Crystal & Symmetry & Case & Theory & Remark & Mean atomic volume [Å^3/atom] & experiment \\
\hline
Mn3CoPtNi7 & Pmm2 & - & DFT-r2SCAN & - & 11.7 & - \\
tetragonal IrNi2Cu2Al5 & P4mm & - & DFT-PBEsol & - & 12.5 & - \\
tetragonal dihafnium silicide & I4/mcm & uniaxially strained by -1.5% along [100] & OFR2 & - & 18.1 & - \\
γ-GaSe & R3m & +2.4% uniaxial strain along [1-100] & HSE06+D3 & - & 25.2 & unstrained GaSe (P63/mmc): volume = 24.24 Å³/atom (diffraction) \\
rhombohedral In2Ga5P5Sb2 & R3m & at 0.5 gigapascals & DFT-PBEsol & - & 23.7 & - \\
AuCu2Ag & P4/mmm & - & DFT-PBEsol & - & 14.1 & - \\
Mg2GeS4 & P-3m1 & - & DFT-PBEsol & - & 20.2 & - \\
hexagonal In3Sn & P63/mmc & - & DFT-PBEsol & - & 25.6 & - \\
rhombohedral Co5PdNi2 & R3m & - & SevenNet-l3i5 (machine-learned potential) & - & 11.6 & - \\
C9H7Sb3 & P-1 & - & r2SCAN+D3(BJ) & - & 12.6 & - \\
MoPt4 & I4/m & - & PET-MAD-S 1.6 (machine-learned potential) & - & 15.2 & - \\
Ba3Co2O6 & I4/mmm & - & MACE-MPA-0 (machine-learned potential) & - & 16.0 & - \\
α-TeO2 & P41212 & +2% biaxial strain in the (001) plane & SCAN+rVV10 & - & 14.9 & unstrained TeO2 (P41212): volume = 14.70 Å³/atom (diffraction) \\
tetragonal Co4PdAl5 & P4/mmm & - & DFT-PBEsol & - & 11.8 & - \\
TaAsP & P2/c & +1.6% uniaxial strain along [010] & PET-MAD-S 1.6 (machine-learned potential) & - & 17.2 & - \\
rhombohedral In4AlAsSb4 & R3m & - & DFT-r2SCAN & - & 32.6 & - \\
tetragonal LiBa4TaNb2O12 & I4/mmm & - & DFT-PBEsol & - & 13.7 & - \\
hexagonal platinum(II) sulfide & P63mc & - & DFT-PBEsol & - & 18.0 & PtS (P42/mmc): volume = 18.36 Å³/atom (diffraction) \\
cubic Cr3Fe & Pm-3n & - & DFT (LDA) & doubtful & 10.6 & - \\
monoclinic Y6As2Sb3Bi & C2/m & - & MACE-MPA-0 (machine-learned potential) & - & 28.6 & - \\
cubic copper(I) nitride & Pm-3m & biaxial ε∥ = +1.6%, (110) plane & DFT-PBEsol & - & 13.5 & unstrained Cu3N (Pm-3m): volume = 13.87 Å³/atom (diffraction) \\
orthorhombic Sc2Nb6AsP3 & Amm2 & - & DFT-r2SCAN & - & 16.9 & - \\
rhombohedral In6WO12 & R-3 & uniaxially strained by +1.2% along [0001] & TPSS & - & 12.7 & unstrained In6WO12 (R-3): volume = 12.19 Å³/atom (diffraction) \\
tetragonal TiAuTl2 & P4/mmm & - & LAK & - & 22.4 & - \\